DFT results

compound; symmetry; case; theory; remark; result; observed
N2S3Cl2; P21, monoclinic; 2D form, 2 layers; HSE06+D3; -; "mean nearest-neighbour distance 1.800 angstrom; vertical height h between the lowest and highest atoms 7.485 angstrom; average interlayer spacing 4.645 angstrom"; -
PdAgSn2; -; (11-20)-oriented slab, about 10 Å thick, with Sb for the outermost Sn; GGA-PBEsol; -; "mean nearest-neighbour distance 2.685 angstrom; vertical height h between the lowest and highest atoms 8.431 angstrom; distance from a substituent to the closest unsubstituted atom of the slab 2.638 angstrom"; -
infinite-layer SrCuO2; P4/mmm; Te substituting for Cu, 1 in 8; HSE; -; ΔE_sub -0.38 eV; -
TiSnS4; P2221, orthorhombic; neutral sulfur-on-tin antisite, 24-atom cell; evGW0@r²SCAN; -; "theoretical largest spacing between adjacent energy levels near the Fermi level 2.302 eV; theoretical energy gap between occupied and unoccupied states 2.302 eV"; -
GeSbTe3; P21/m, monoclinic; 2D form, 1 layer; DFT-LDA; -; average DOS within approximately ±0.2 eV of the Fermi level 0.550 states/eV per atom; -
Fe3Al; P4/mmm, tetragonal; molybdenum substitutional on iron (next to 4 Al and 10 Fe), 1 in 24; r²SCAN; doubtful: it relaxed to a cell whose proportions differ from the given one's by over 8%; "average DOS within approximately ±0.4 eV of the Fermi level 0.555 states/eV per atom; spin polarization near E_F -28.74 %; total spin moment m_s of the cell 57.26 μ_B; maximum atom-resolved spin moment 2.797 μ_B"; -
(11-20) Sc2Pd3Sn2 surface; R3m, rhombohedral; 6.8 Å film; r²SCAN; -; average DOS within approximately ±0.2 eV of the Fermi level 0.549 states/eV per atom; -
MgY2Cd4; C2/m, monoclinic; -; r²SCAN; -; mean separation ⟨d⟩ between cadmium and its 5 closest neighbors 2.908 angstrom; -
Hf2TiTe6; C2/m, monoclinic; 2D form, 1 layer; optPBE-vdW; doubtful: it includes the strain energy of another functional's geometry; enthalpy of formation -0.69 eV per atom; -
MnFe4CoNi2; P2/m, monoclinic; neutral manganese-on-nickel antisite, 32-atom cell; GGA-PBEsol; doubtful; "mean radial displacement of the defect's first coordination shell (positive outward) -0.004 angstrom; max. displacement of host atoms 0.023 angstrom"; -
Heusler TiCo2Al; Fm-3m; -; r²SCAN; -; "average DOS within approximately ±0.4 eV of the Fermi level 0.342 states/eV per atom; spin polarization near E_F 89.54 %; maximum atom-resolved spin moment 0.784 μ_B"; ordered moment = 0.35 μB (for Co)
(1 1 1) Rb2MnI6 surface; Fm-3m, cubic; 6.4 Å film; r²SCAN; -; "mean nearest-neighbour distance 2.952 angstrom; geometric slab thickness excluding atomic radii 3.175 angstrom; shortest interatomic distance d_min 2.721 angstrom"; -